PBE+U+D3 run on rhombohedral CrCl₃ finished: phonon frequency with the largest IR intensity = 312 cm^-1, integrated intensity of the strongest infrared band = 506 km/mol per formula unit, total IR intensity per unit volume = 6.72 km/mol per Å³, relative contribution of the strongest band to the total infrared intensity = 84 %, maximum zone-center phonon frequency without the nonanalytic correction = 367 cm^-1
r2SCAN+rVV10 run on Sb₂O₃ (Cmc2₁, orthorhombic) finished: phonon frequency with the largest IR intensity = 163 cm^-1, integrated intensity of the strongest infrared band = 2340 km/mol per formula unit, total IR intensity per unit volume = 55.63 km/mol per Å³, relative contribution of the strongest band to the total infrared intensity = 49 %, maximum zone-center phonon frequency without the nonanalytic correction = 744 cm^-1 [expt.: Sb2O3 (Pccn): highest zone-centre phonon = 683.3 cm⁻¹ (powder, Raman)]
r2SCAN run on Mg3SbN (Pm-3m) finished: phonon frequency with the largest IR intensity = 458 cm^-1, integrated intensity of the strongest infrared band = 2907 km/mol per formula unit, total IR intensity per unit volume = 62.61 km/mol per Å³, relative contribution of the strongest band to the total infrared intensity = 57 %, maximum zone-center phonon frequency without the nonanalytic correction = 458 cm^-1
r2SCAN+rVV10 run on HgCl (I4/mmm, tetragonal) finished: phonon frequency with the largest IR intensity = 223 cm^-1, integrated intensity of the strongest infrared band = 187 km/mol per formula unit, total IR intensity per unit volume = 5.75 km/mol per Å³, relative contribution of the strongest band to the total infrared intensity = 61 %, maximum zone-center phonon frequency without the nonanalytic correction = 266 cm^-1 [expt.: highest zone-centre phonon = 270 cm⁻¹ (A1g symmetric Hg-Cl stretch, Raman)]
r2SCAN+rVV10 run on CsRbBr₂ (R3̄m, rhombohedral) finished: phonon frequency with the largest IR intensity = 89 cm^-1, integrated intensity of the strongest infrared band = 115 km/mol per formula unit, total IR intensity per unit volume = 1.03 km/mol per Å³, relative contribution of the strongest band to the total infrared intensity = 64 %, maximum zone-center phonon frequency without the nonanalytic correction = 91 cm^-1
r2SCAN+D4 run on (H₂OCl)(SO₃Cl) (Cm, monoclinic) finished: phonon frequency with the largest IR intensity = 2686 cm^-1, integrated intensity of the strongest infrared band = 5497 km/mol per formula unit, total IR intensity per unit volume = 93.85 km/mol per Å³, maximum zone-center phonon frequency without the nonanalytic correction = 2774 cm^-1
r2SCAN+rVV10 run on defect chalcopyrite CdAl2S4 (I-4) finished: phonon frequency with the largest IR intensity = 427 cm^-1, integrated intensity of the strongest infrared band = 905 km/mol per formula unit, total IR intensity per unit volume = 18.53 km/mol per Å³, maximum zone-center phonon frequency without the nonanalytic correction = 453 cm^-1 [expt.: highest zone-centre phonon = 447 cm⁻¹ (at room temperature, by Raman scattering, on a single crystal)]
r2SCAN+rVV10 run on KCuS (P6₃/mmc, hexagonal) finished: phonon frequency with the largest IR intensity = 255 cm^-1, integrated intensity of the strongest infrared band = 311 km/mol per formula unit, total IR intensity per unit volume = 7.09 km/mol per Å³, relative contribution of the strongest band to the total infrared intensity = 69 %, maximum zone-center phonon frequency without the nonanalytic correction = 256 cm^-1